BaY2NiO5 (Immm): theory against experiment

Band gap: calculated: DFT (r2SCAN) 2.17 eV; r2SCANh 3.23 eV; hybrid DFT (HSE06) 3.62 eV; GLLB-SC 3.30 eV; r2SCAN+U+rVV10 2.62 eV; DFT (PBE) 0.93 eV; r2SCAN+U 2.72 eV | lab: 2.3 eV (photoemission and inverse photoemission)
Volume: calculated: r2SCAN+U+rVV10 13.56 Å³/atom; r2SCAN+U 13.7 Å³/atom; r2SCANh 13.57 Å³/atom; DFT (PBE) 13.85 Å³/atom; DFT (r2SCAN) 13.62 Å³/atom | lab: 13.65 Å³/atom (diffraction)
Highest zone-center phonon (calculated without LO-TO splitting): calculated: r2SCAN+U 769 cm⁻¹ | lab: 759 cm⁻¹ (295 K, infrared reflectivity)
Debye temperature: calculated: r2SCAN+U 490 K | lab: 390 K (calorimetric, low-temperature specific heat)